Formula  Space group  Case  Functional  Calculated smallest direct gap [eV]  observed
beta-Ga₂Se₃  -  -  PBE0  2.75  band gap 1.98 eV (β, 300 K, electrical)
GdCd4O(BO3)3  Cm  -  r2SCANh  3.59  -
Eu₂ZnGe₂OS₆  No. 113  -  r2SCAN  0.17  band gap 2.35 eV (powder, diffuse reflectance)
1T-GeI₂  -  -  optB86b-vdW  1.92  band gap 2.59 eV (optical measurement)
Ag₂MoI₄O₁₄  No. 15  -  PBE0  4.45  -
PbHfO3  Pbam  -  HSE06  3.91  band gap 3.4 eV (perovskite, optical measurement)
Tl₂CdSnSe₄  No. 121  -  PBEsol  0.39  band gap 1.39 eV (optical)
LiSrAl₃N₄  No. 2  geometry: r2SCAN  QSGW with the vertex  5.83  -